DFT results

With DFT-PBEsol, we obtain for Al1 In1 N2 [R3m, #160] (+1.6% (10-10) biaxial strain) an average volume per atom of 13.1 Å3/atom.
Calculations on Ga2NP [R3m] (+1.5% biaxial strain in the (0001) plane) with SevenNet-0 (machine-learned potential) yield an average volume per atom of 16.8 Å3/atom.
Calculations on Hf1 O2 [P4₂/nmc, #137] (+2.4% (100) biaxial strain) with SCAN+rVV10 yield a strain energy Es of 10.39 meV/atom and an average of the two in-plane principal stresses (tension taken as positive) of 6.210 GPa.
With r2SCAN+D3(BJ), we obtain for Ti3S3Se2Te [R3] a softest optical mode frequency at q = 0 (negative if unstable) of 102.8 cm^-1.
With HSEsol, we obtain for O2 Ti1 [C2/m, #12] a calculated direct gap Eg,dir of 4.220 eV. Measurements on O2 Ti1 (anatase, I41/amd) find a smallest direct gap of 3.98 eV (experiment quoted from earlier work).
With CAM-B3LYP, we obtain for Ge2 La1 Nb1 O8 [I-4, #82] a single-crystal elastic constant C33 of 234.0 GPa, a single-crystal elastic constant C44 of 36.37 GPa, a Hill-averaged Poisson ratio of 0.355, a vL (polycrystal) of 6.749 km/s, an aggregate shear-wave velocity VS of 3.203 km/s and a Debye temperature from elastic constants of 477.8 K.
Calculations on HfMoS2Te2 [P-6m2] with DFT (LDA) yield a softest optical mode frequency at q = 0 (negative if unstable) of 25.59 cm^-1.
Calculations on Co1 In1 Si1 [P2₁/m, #11] (+1% (010) biaxial strain) with vdW-DF3-opt2 yield a DOS within ~0.2 eV of EF of 0.535 states/eV per atom.